First-principles data

Q: What does LDA give for a nanosheet of CoVS$_{2}$Br$_{2}$ (+1.5% equibiaxial in-plane strain) (remark: doubtful)?
A: The work function φ is 5.21 eV.

Q: What does GGA-PBE give for NbAlCd<sub>2</sub>S<sub>6</sub> in R3 (biaxial ε<sub>∥</sub> = -0.75%, (11-20) plane)?
A: The unit cell dimension a is 6.361 angstrom, the c-axis lattice parameter is 18.23 angstrom, the ρ is 4.162 g/cm³, the average nearest-neighbour interatomic distance is 2.407 angstrom, the shortest Al nearest-neighbour distance is 2.390 angstrom and the maximum distance from Al to its first-shell neighbors is 2.487 angstrom.

Task: estimate the r²SCAN result for CsAsTe2 in P4/mbm.
Answer: ρ 4.904 g/cm³, average nearest-neighbour interatomic distance 3.042 angstrom, unit cell dimension a 8.996 angstrom, c-axis lattice parameter 3.875 angstrom and ⟨d⟩ from the Cs site to its 14 NNs 4.076 angstrom

Q: What does LDA give for trigonal SnHf$_{3}$O$_{8}$ in P3m1 (biaxial ε$_{∥}$ = +1%, (0001) plane)?
A: The calculated bandgap is 3.82 eV.

In experiments on TiO2 (P42/mnm), the volume is 10.41 Å³/atom (diffraction).
Task: estimate the GGA-PBEsol result for cubic titanium dioxide in Fm-3m.
Answer: V/N 9.1 Å³/atom

Task: estimate the PBE+D3(BJ) result for hexagonal WBiBr in P-6m2.
Answer: V/N 22.7 Å³/atom

Q: What does revTPSS give for monoclinic TiNbVN$_{3}$ in C2?
A: The net spin moment is 0.15 Bohr magnetons per atom.

Task: estimate the GGA-PBE result for Sn7Ge3Si2 in P3m1 (-1.6% uniaxial strain along [1-100]).
Answer: V/N 30.3 Å³/atom

Q: What does GGA-PBEsol give for Sn5Ge3Si4 in P3m1 (-4.5% uniaxial strain along [1-100], other dimensions held) (remark: doubtful)?
A: The E(ε) − E(0) is 18.43 meV atom⁻¹.

Q: What does rev-vdW-DF2 give for Ge2SbAlSe5 in P3m1 (+0.8% biaxial strain in the (0001) plane)?
A: The V/N is 23.6 Å³/atom.

Q: What does PET-OMat-S (machine-learned potential) give for Ge6 Mn3 Ta3 Y1 in #183?
A: The G$_{VRH}$ is 79.71 GPa, the modulus of elasticity (Hill average) is 197.2 GPa, the elastic stiffness coefficient c$_{11}$ is 218.5 GPa, the elastic stiffness coefficient c$_{12}$ is 57.16 GPa, the elastic stiffness coefficient c$_{13}$ is 78.18 GPa and the elastic stiffness coefficient c$_{33}$ is 272.9 GPa.

Task: estimate the GGA-PBEsol result for monoclinic Sc$_{3}$InAlN$_{5}$ in Cm (biaxial ε$_{∥}$ = +2.4%, (100) plane).
Answer: electron band mass 0.48 m0